Crystal & Space group & System & Method & Remark & Result & experiment \\
\hline
hexagonal C$_{2}$N$_{3}$Ta$_{2}$V$_{3}$ & P$\bar{6}$m2 & - & r²SCAN & - & formation energy -0.84 eV per atom & - \\
V4ZnC2P & P-6m2 & - & GGA-PBEsol & - & D(E) averaged from about 0.2 eV below to about 0.2 eV above E$_{F}$ 0.442 states/eV per atom; Voigt–Reuss–Hill shear modulus 131.8 GPa; VRH Young's modulus 322.7 GPa; elastic stiffness constant C$_{11}$ 371.3 GPa; elastic stiffness constant C$_{12}$ 87.56 GPa; elastic stiffness constant C$_{13}$ 130.8 GPa & - \\
monoclinic As$_{4}$Ta$_{3}$W & C2 & - & GGA-PBEsol & - & D(E) averaged from about 0.2 eV below to about 0.2 eV above E$_{F}$ 0.419 states/eV per atom & - \\
α-rubidium azide & - & - & r2SCAN+D3(BJ) & - & volume per atom 18.2 A^3/atom & - \\
tetragonal AlCoHf$_{4}$ & I422 & - & HSE & - & formation energy -0.07 eV per atom & - \\
AuCu2SbS4 & I-42m & +1% uniaxial strain along [001] & GGA-PBEsol & without LO-TO splitting & highest optical phonon frequency at Γ 303 cm-1 & - \\
monoclinic La$_{2}$NbSe$_{8}$Ta & C2 & - & PET-OMAD-S (machine-learned potential) & - & wavenumber of the lowest-lying optical phonon at the Brillouin zone centre (negative if imaginary) 28.85 cm-1 & - \\
Ga2TeS & P-3m1 & +4.5% shear strain between [1-100] and [0001] & HSE06+D3 & without LO-TO splitting & highest optical phonon frequency at Γ 318 cm-1 & - \\
WIr7 & Fm-3m & - & GFN1-xTB (tight binding) & - & wavenumber of the lowest-lying optical phonon at the Brillouin zone centre (negative if imaginary) 61.05 cm-1 & - \\
monoclinic AgAs$_{4}$Ba$_{3}$Li$_{3}$Sr & Cm & - & PET-MAD-S 1.6 (machine-learned potential) & - & transverse acoustic velocity v$_{T}$ in polycrystalline form 2.538 km/s; Debye temperature from elastic constants 279.7 K & - \\
cubic Ba$_{2}$O$_{6}$RuSc & Fm$\bar{3}$m & - & GGA-PBEsol & not the ground state & wavenumber of the lowest-lying optical phonon at the Brillouin zone centre (negative if imaginary) 116.5 cm-1 & - \\
Pb2SeTe & R-3m & - & HSE & - & calculated band gap 0.88 eV & PbSe0.5Te0.5 (alloy, Fm-3m): band gap 0.3 eV (300 K, optical gap) \\
CsK4Cl5 & Immm & - & r²SCAN & - & density ρ 2.300 g/cm3; avg. NN distance r$_{NN}$ 3.150 Å; a-axis length 4.522 Å; length of lattice vector b 6.511 Å; lattice parameter c 22.88 Å; average distance from the K site to its 6 nearest neighbors 3.199 Å & - \\
TlF & P4/nmm & - & LDA & - & wavenumber of the lowest-lying optical phonon at the Brillouin zone centre (negative if imaginary) 40.03 cm-1 & - \\
orthorhombic CrIr$_{5}$ & Cmmm & same cell size and shape as CrCu$_{5}$ & GGA-PBEsol & - & wavenumber of the lowest-lying optical phonon at the Brillouin zone centre (negative if imaginary) 154.8 cm-1 & - \\
tetragonal AlBaSr$_{2}$ & P4mm & - & HSE & - & D(E) averaged from about 0.2 eV below to about 0.2 eV above E$_{F}$ 0.601 states/eV per atom; average band velocity magnitude at E$_{F}$ 3.521 10⁵ m/s & - \\